Calculated properties

TASK run on AsSeCl in C2/m, under 3 GPa pressure finished: calculated smallest direct gap = 1.756 eV
optB88-vdW run on Zr6CuSi2 in P-62m finished: formation energy = -0.48 eV/atom
SG4 run on NbTiC2 in Pmmn finished: density of states within about 0.2 eV of the Fermi level = 0.311 states/eV per atom
DFT-LDA run on Cd2ZnS2Te in I-4m2 (remark: doubtful) finished: hole mass (harmonic mean over directions) = 0.199 m_e
r2SCAN meta-GGA run on Li4BaAs2 in R-3m finished: mean electron effective mass = 0.44 m_e
DFT (PBEsol) run on CsRb2MgI5 in Immm (remark: doubtful) finished: hole mass (harmonic mean over directions) = 1.264 m_e
SCAN+rVV10 run on Cu2VTe4 in P-42m finished: density of states within about 0.4 eV of the Fermi level = 0.632 states/eV per atom
DFT (PBEsol) run on Zr2Ti2BiSb in I4mm finished: volume = 20.6 Å³/atom
r2SCAN meta-GGA run on Rh3AsP in I212121 finished: lattice constant a = 4.815 Å, lattice constant b = 4.822 Å, lattice constant c = 12.60 Å, density = 9.414 g/cm³, mean distance to the nearest neighbour = 2.349 Å, shortest distance from P to its first shell of neighbours = 2.301 Å
DFT (PBEsol) run on Ti2Ge5C7 in R3m finished: volume = 12.2 Å³/atom
rSCAN run on SrSnO3 (strontium stannate) in Pm-3m, under 10 GPa pressure finished: volume = 12.6 Å³/atom; vs expt.: SrSnO3 (Pnma) at ambient pressure: volume 13.13 Å³/atom (diffraction)
r2SCAN meta-GGA run on Ca3As2P in P-62m, uniaxial [0001] strain of -1.5% finished: mean transverse strain = 0.270 %
r2SCAN+SOC run on rock-salt tantalum carbide finished: volume = 11.1 Å³/atom; vs expt.: volume 11.04 Å³/atom (diffraction)
DFT (PBEsol) run on MgCdPd3Si in R3m, uniaxial [1-100] strain of +0.8% finished: lowest optical phonon at the zone centre (negative if imaginary) = -42.50 cm⁻¹
BEEF-vdW run on TiSiO4 (titanium orthosilicate) in P2/c finished: hole mass (harmonic mean over directions) = 1.695 m_e
PET-OMat-S (machine-learned potential) run on TaNb2Si2 in P4/mbm finished: formation energy = -0.65 eV/atom
HSE06 hybrid DFT run on ZrAgNi4 in F-43m finished: formation energy = -0.25 eV/atom
r2SCAN+D3(BJ) run on Hf3Te2 in I4/mmm (remark: without LO-TO splitting) finished: highest zone-center phonon frequency = 175 cm-1
SevenNet-0 (machine-learned potential) run on Sc3CoPt2 in P4/mmm finished: volume = 17.2 Å³/atom
HSE06 hybrid DFT run on Ga4AlAs3Sb2 in R3m finished: volume = 25.3 Å³/atom
MACE-MPA-0 (machine-learned potential) run on Ti2AlSb3 in P-4m2 (remark: without LO-TO splitting) finished: highest zone-center phonon frequency = 277 cm-1
r2SCAN+D4 run on KAgO2 in C2/c, (001) biaxial strain, ε = +1.5% finished: energy relative to the unstrained cell = 1.428 meV/atom, mean in-plane stress, positive in tension = 0.764 GPa
r2SCAN meta-GGA run on HfZr5Ga3N3 in Cm finished: density = 7.649 g/cm³, mean distance to the nearest neighbour = 2.413 Å, lattice constant a = 5.612 Å, lattice constant b = 9.720 Å, lattice constant c = 7.295 Å, β of the conventional cell = 104.9 °
r2SCAN meta-GGA run on InGaNBi in P3m1 (remark: without LO-TO splitting) finished: highest zone-center phonon frequency = 593 cm-1
SG4 run on CaPbHf2O6 in Imm2 finished: volume = 13.2 Å³/atom
r2SCAN-L run on Sc6O in P-31m finished: volume = 20.7 Å³/atom
optB88-vdW run on NbTe2 (niobium ditelluride) in R3m finished: volume = 28.6 Å³/atom; vs expt.: NbTe2 (C2/m): volume 26.20 Å³/atom (diffraction)
Stillinger-Weber (force field) run on Cd4SSe2Te in P-4m2 finished: elastic constant C44 = 33.56 GPa, Poisson's ratio (Hill average) = 0.265, longitudinal speed of sound in a polycrystal = 3.986 km/s, transverse speed of sound in a polycrystal = 2.253 km/s, elastic Debye temperature = 244.5 K
PBEsol+D4 run on K2CaH3F in Immm, -1% biaxial strain in the (001) plane finished: volume = 18.4 Å³/atom
HLE17 run on Mg3Cd2HgS6 in C2/m (remark: doubtful) finished: hole mass (harmonic mean over directions) = 1.290 m_e
r2SCAN meta-GGA run on TaWTi2Si4 in Pmm2 finished: volume = 15.0 Å³/atom
HSE06 hybrid DFT run on RbFeO6Cl in P312 (remark: without LO-TO splitting) finished: highest zone-center phonon frequency = 849 cm-1